{"formula": "In₄BiSb₃S₄", "sg": "P1, triclinic", "xc": "DFT (LDA)", "computed bandgap energy [eV]": 0.67}
{"formula": "In6BAs7", "sg": "R3m", "xc": "DFT-HSE06", "computed bandgap energy [eV]": 0.00}
{"formula": "InAlN₂", "sg": "R3m, rhombohedral", "case": "biaxially strained by +1.6% in the (101̄0) plane", "xc": "evGW0@r2SCAN", "computed bandgap energy [eV]": 1.68, "measured": "Al0.5In0.5N (alloy, wurtzite, P63mc): optical gap 2.56 eV (film, sputtered on sapphire, degenerate n-type 10^20-10^21 cm-3, Burstein-Moss shifted)"}
{"formula": "delafossite copper gallium oxide", "sg": "R3̄m, rhombohedral", "case": "biaxially strained by -0.5% in the (101̄0) plane", "xc": "r2SCAN50", "computed bandgap energy [eV]": 5.89, "measured": "unstrained CuGaO2 (R-3m): band gap 2.55 eV (powder, optical absorption)"}
{"formula": "Ba3NiO4", "sg": "R-3c", "case": "-2.4% uniaxial strain along [11-20]", "xc": "HSEsol", "computed bandgap energy [eV]": 3.37}
{"formula": "Na₂LiInBr₂Cl₄", "sg": "P1, triclinic", "case": "+1.6% [100] uniaxial strain", "xc": "DFT-HSE06", "computed bandgap energy [eV]": 4.62}
{"formula": "Zn3SeTe2", "sg": "Cc", "xc": "DFT-HSE06", "computed bandgap energy [eV]": 2.27}
{"formula": "CsHO", "sg": "Cmc2₁, orthorhombic", "case": "biaxially strained by -3% in the (001) plane", "xc": "GW (G0W0@PBE)", "computed bandgap energy [eV]": 6.09}
{"formula": "cubic BaF2", "sg": "Fm-3m", "case": "+1.6% biaxial strain in the (110) plane, other dimensions held", "xc": "DD-PBE0", "computed bandgap energy [eV]": 11.30, "measured": "unstrained BaF2 (cubic fluorite, Fm-3m): band gap 11.0 eV"}
{"formula": "AgCuGa2O4", "sg": "P-6m2", "case": "-3.6% biaxial strain in the (0001) plane", "xc": "r2SCANh", "computed bandgap energy [eV]": 1.49}
{"formula": "aluminum monosulfide", "sg": "P6₃/mmc, hexagonal", "case": "in the unit cell of GaS", "xc": "HSE06+D3", "computed bandgap energy [eV]": 2.29}
{"formula": "BaSrGe", "sg": "F-43m", "case": "on the lattice of BaSrSi", "xc": "DFT-HSE06", "computed bandgap energy [eV]": 0.56}
{"formula": "Mo₃WO₁₂", "sg": "Cm, monoclinic", "case": "biaxially strained by +2.4% in the (001) plane", "xc": "DFT-HSE06", "computed bandgap energy [eV]": 2.87}
{"formula": "Be2CdZnSe4", "sg": "Amm2", "xc": "RS-DDH", "computed bandgap energy [eV]": 3.00}
{"formula": "NiO₂F₂", "sg": "P1̄, triclinic", "case": "+1.2% [010] uniaxial strain", "xc": "HISS", "computed bandgap energy [eV]": 2.61}
{"formula": "NaLiZnS₂", "sg": "P3m1, trigonal", "xc": "DD-r2SCANH", "computed bandgap energy [eV]": 4.03, "measured": "NaLiZnS2 (alloy, P-3m1): band gap 3.41 eV (UV-Vis transmission)"}
{"formula": "Bi₂Te₂O₇", "sg": "C2/m, monoclinic", "case": "-2% [100] uniaxial strain", "xc": "optB88-vdW", "computed bandgap energy [eV]": 2.46}
{"formula": "Rb₂YScSe₄", "sg": "P2/m, monoclinic", "case": "+1.2% [001] uniaxial strain", "xc": "evGW@r2SCAN", "computed bandgap energy [eV]": 3.79}
{"formula": "LiLa₂NbO₆", "sg": "R3, rhombohedral", "xc": "GW (G0W0@r2SCAN)", "computed bandgap energy [eV]": 5.49}
{"formula": "HgN2", "sg": "C2/m", "xc": "HISS", "computed bandgap energy [eV]": 1.47}
{"formula": "TaN₂F₄", "sg": "P1̄, triclinic", "case": "-3% [001] uniaxial strain", "xc": "DFT (LDA)", "computed bandgap energy [eV]": 0.00}
{"formula": "GaAlIn₂PAs₃", "sg": "Pmm2, orthorhombic", "xc": "DFT-HSE06", "computed bandgap energy [eV]": 1.24}
{"formula": "ZnAu2Al", "sg": "P4/mmm", "xc": "HISS+SOC", "computed bandgap energy [eV]": 0.00}
{"formula": "AlB₂P₂As", "sg": "Imm2, orthorhombic", "case": "+1% equibiaxial strain in (100), other strain components zero", "xc": "LC-ωPBE", "computed bandgap energy [eV]": 5.60}
{"formula": "AlGaSb₂O₈", "sg": "P2, monoclinic", "xc": "AK13", "computed bandgap energy [eV]": 2.72}
{"formula": "MgAl2Se4", "sg": "Fd-3m", "xc": "r2SCAN0", "computed bandgap energy [eV]": 3.56}
{"formula": "RbCaSbI₆", "sg": "P312, trigonal", "case": "biaxially strained by +0.75% in the (0001) plane", "xc": "r2SCAN+D4", "computed bandgap energy [eV]": 2.75}
{"formula": "SrInClBr₂", "sg": "P2₁/m, monoclinic", "case": "biaxially strained by -1.2% in the (001) plane", "xc": "r2SCAN-L", "computed bandgap energy [eV]": 3.07}
{"formula": "aluminum monotelluride", "sg": "R3m, rhombohedral", "case": "P = 4 GPa", "xc": "HSE06+D3(BJ)", "computed bandgap energy [eV]": 0.96}
{"formula": "SrN₃I", "sg": "P2₁/m, monoclinic", "xc": "DFT-r2SCAN", "computed bandgap energy [eV]": 3.44}
{"formula": "MgZnSe₂", "sg": "Pmn2₁, orthorhombic", "xc": "DFT-PBEsol", "computed bandgap energy [eV]": 1.74}
{"formula": "MgPd₂Al", "sg": "P4/mmm, tetragonal", "xc": "DFT-PBEsol", "computed bandgap energy [eV]": 0.00}